Within rVV10, monoclinic SnHf2Se5Te (Cm) is found to have a formation energy of -0.9 eV/atom.
Within HSE06 hybrid DFT, trigonal ordered InP0.75As0.25 (P3m1) is found to have a calculated energy gap of 1.1 eV.
Within GFN1-xTB (tight binding), ZrTiSe2S4 (Pm) (remark: doubtful: it relaxed to a cell whose proportions differ from the given one's by over 8%) is found to have an electron band mass of 0.17 m0.
trigonal Ta2SrO6 (P-31m) was studied in MS2, where its V/N equals 14 Å³/atom. Measurements on Ta2SrO6 (Pnma) find a volume of 13.12 Å³/atom (diffraction).